Simulation summary

compound & space group & functional & volume [Å³/atom] & experimental value \\
\hline
GdU2O6 & Imm2 & r2SCAN+U & 13.3 & - \\
ScUHf$_{2}$N$_{4}$ & R3m, #160 & r2SCAN & 12.3 & - \\
Y$_{2}$IrGe$_{6}$ & Amm2, #38 & r2SCAN & 20.1 & - \\
Fr$_{2}$TiF$_{6}$ & P6$_{3}$mc, #186 & HSE06 & 21.6 & - \\
Na$_{2}$FeSiS$_{4}$ & I222, #23 & r2SCAN & 26.9 & - \\
Rb2HgGePo4 & I-42m & r2SCAN+rVV10 & 37.0 & - \\
Th$_{6}$Tl$_{2}$C & Fm$\bar{3}$m, #225 & r2SCAN+rVV10 & 27.6 & - \\
PbBiSe$_{2}$I & R3m, #160 & rev-vdW-DF2 & 32.7 & - \\
Cs2PdF4 & C2/m & r2SCAN+rVV10 & 21.8 & - \\
CsAu$_{2}$Sb & P6$_{2}$22, #180 & HSE06 & 46.5 & - \\
Sc$_{2}$Pt & I4/mcm, #140 & r2SCAN & 20.7 & Sc2Pt (Pnma): volume = 20.24 Å³/atom (diffraction) \\
FeVO$_{3}$(OH) & Cc, #9 & r2SCAN+U & 9.0 & - \\
rubidium cadmium bromide (RbCdBr$_{3}$) & Pnma, #62 & HSEsol & 30.9 & - \\
Gd$_{2}$NCl$_{2}$ & P$\bar{3}$m1, #164 & r2SCAN+rVV10 & 21.1 & - \\
LiOsO3 & P63 & r2SCAN & 10.4 & - \\
silicon (Si) & I$\bar{4}$2d, #122 & LAK & 22.1 & Si (Fd-3m): volume = 20.02 Å³/atom (300 K, diffraction) \\